Al7 Sb1 [P6̄m2, #187] was studied in OFR2, where its ΔEf equals 0.16 eV/atom. Within PBEsol on HSE06 bands + spin-orbit coupling, wurtzite ZnTe [P63mc] is found to have an electron mobility averaged over all directions at 300 K of 1190 cm²/Vs, a μn (⊥ c, T = 300 K) of 1114 cm²/Vs, a mobility of electrons parallel to the c axis at T = 300 K of 1344 cm²/Vs, an isotropically averaged hole mobility (T = 300 K) of 150.2 cm²/Vs, a mobility of holes parallel to the basal plane at T = 300 K of 179.7 cm²/Vs and a hole mobility parallel to c at T = 300 K of 91.17 cm²/Vs. In experiments on ZnTe (F-43m), the electron mobility is 340 cm²/(V s) (298 K), the electron mobility is 0.033 m²/(V s) (298 K), the hole mobility is 100 cm²/(V s) (298 K) and the hole mobility is 0.01 m²/(V s) (300 K, p-type). In experiments on ZnTe (sphalerite, F-43m), the electron mobility is 340 cm²/(V s) (298 K). Within HSE06+D3(BJ), Se2 Sn1 Zn1 [R3m, #160] is found to have a ΔEf of -0.47 eV/atom. Pt1 Ru4 Ti1 [F4̄3m, #216] (cell parameters taken from TiCo₄Pt) was studied in GGA-PBEsol, where its softest optical mode frequency at q = 0 (negative if unstable) equals -147.9 cm^-1. Within PET-OMAD-S (machine-learned potential), Cu2 In1 Pd2 Sn1 [I4mm, #107] ((110) biaxial strain, ε = +1.6%) (remark: without LO-TO splitting) is found to have a highest-frequency Γ mode without LO–TO splitting of 208 cm^-1. Within GGA-PBEsol, Ba3Lu4O9 [R3] (+1.2% biaxial strain in the (10-10) plane) is found to have an average volume per atom of 16.1 Å³/atom. Experiment gives unstrained Ba3Lu4O9 (R3) a volume of 16.24 Å³/atom (diffraction). Al2 B3 N5 [R3m, #160] (at 5 gigapascals) was studied in r²SCAN, where its softest optical mode frequency at q = 0 (negative if unstable) equals 148.9 cm^-1, its Tr(κL)/3 at 300 K equals 91.42 W/m·K, its κL (⊥ c, 300 K) equals 112.0 W/m·K and its directionally averaged lattice thermal conductivity at 300 K without isotope scattering equals 95.62 W/m·K. Within LDA, Ge4 O1 S7 [P1, #1] is found to have an average volume per atom of 20.8 Å³/atom. ordered LiTlS₀.₅TeSe₀.₅ [C2, #5] was studied in GGA-PBEsol, where its electron effective mass equals 0.15 m_e. LaZrPd2Sb2 [P-3m1] was studied in r²SCAN (remark: doubtful: the average over energy may be far from the value at the Fermi level itself, and can even change the other way), where its DOS within ~0.2 eV of EF equals 0.513 states/eV per atom. Ca2ZrGeN4 [P2/m] (at 4 GPa) was studied in HSE, where its computed bandgap equals 1.68 eV. Within GGA-PBEsol, ordered Cd₀.₅Zn₀.₅GeBi₂ [I4̄, #82] is found to have a DOS within ~0.2 eV of EF of 0.135 states/eV per atom. Within r²SCAN, Al1 Nb2 V3 [R3̄m, #166] is found to have a DOS within ~0.2 eV of EF of 0.998 states/eV per atom, a Drude plasma energy ħω_p averaged over directions of 3.929 eV, a ħω_p,ab of 3.895 eV, a c-axis Drude plasma frequency of 3.996 eV, a ρ0λ averaged over transport directions of 10.58 10⁻¹⁶ Ω m² and a basal-plane ρλ of 10.45 10⁻¹⁶ Ω m². Within r²SCAN, TaVTi4Ga2 [I4/mmm] (on the lattice of TaVMn4Ga2) is found to have a softest optical mode frequency at q = 0 (negative if unstable) of -39.44 cm^-1. ordered GeS₀.₇₅Se₀.₂₅ [I4/mmm, #139] was studied in r²SCAN, where its ΔEf equals -0.14 eV/atom. Within r²SCAN, In5P2AsSb2 [R3m] is found to have an average volume per atom of 30.0 Å³/atom. Ag1 Ga1 Zr2 [Fm3̄m, #225] was studied in PET-MAD-S 1.6 (machine-learned potential), where its softest optical mode frequency at q = 0 (negative if unstable) equals 113.3 cm^-1. Within PET-OMAD-S (machine-learned potential), Ba1 O6 Sr2 Zn3 [C2, #5] (at 6 gigapascals) is found to have an average volume per atom of 14.6 Å³/atom. Within HSE, Rb2CdF2Br2 [I4/mmm] (remark: doubtful) is found to have a hole effective mass (harmonic mean over directions) of 2.105 m_e. Within r²SCAN, C1 V2 [P3̄m1, #164] (+2.4% [112̄0] uniaxial strain) is found to have an a-axis lattice constant of 2.869 angstrom, a length of lattice vector c of 4.476 angstrom, a ρ of 5.858 g/cm^3, an average nearest-neighbor distance of 1.986 angstrom, a minimum first-shell coordination distance d_min of V of 1.986 angstrom and a d_max from V to its first coordination shell of 2.040 angstrom. As measured, unstrained C1 V2 (Mo2C type, P-3m1) has a = 2.9, c = 4.587 Å and a density of 5.75 g/cm³ (x-ray). Within r2SCAN+rVV10, Cr7 Ir1 [I4/mmm, #139] (remark: doubtful) is found to have a net magnetization of 0.38 μB/atom. Within optB86b-vdW, Sr2CrO2Cl2 [I4/mmm] (remark: not the ground state) is found to have a hole effective mass (harmonic mean over directions) of 2.122 m_e and a largest on-site spin moment of 3.451 μB. O3 Sr1 Zr1 [Imma, #74] was studied in r2SCAN+rVV10, where its computed bandgap equals 4.15 eV. Within r²SCAN, Cu2Al2SeSTe2 [C2] (+3% uniaxial strain along [010]) (remark: doubtful) is found to have a static k value of 9.7. K2 La1 O6 Ru1 [Fm3̄m, #225] was studied in PET-OMAD-S (machine-learned potential) (remark: without LO-TO splitting), where its highest-frequency Γ mode without LO–TO splitting equals 772 cm^-1. Within PBE0, ordered In₀.₆Al₀.₄P₀.₆As₀.₄ [R3m, #160] (at 3 gigapascals) (remark: without LO-TO splitting) is found to have a highest-frequency Γ mode without LO–TO splitting of 462 cm^-1. Within MACE-MPA-0 (machine-learned potential), YSc2InN4 [I-4m2] is found to have a K0 of 182 GPa. CsScSeTe [R3m] was studied in r²SCAN, where its hole effective mass (harmonic mean over directions) equals 0.370 m_e. Within GGA-PBEsol, ZrTaN2 [P-3m1] is found to have a ΔEf of -1.33 eV/atom. Within PET-OMAD-S (machine-learned potential), In2 Se4 Zn1 [I4̄, #82] is found to have an average volume per atom of 26.5 Å³/atom. As measured, it has a volume of 26.60 Å³/atom (diffraction). Within MS-PBEl, Ag1 Mn1 O2 [C2/m, #12] (remark: not the ground state) is found to have a net magnetization of 1.00 μB/atom. Within vdW-DF-cx, F6 Pd1 Sn1 [R3̄, #148] is found to have a DOS within ~0.2 eV of EF of 0.870 states/eV per atom.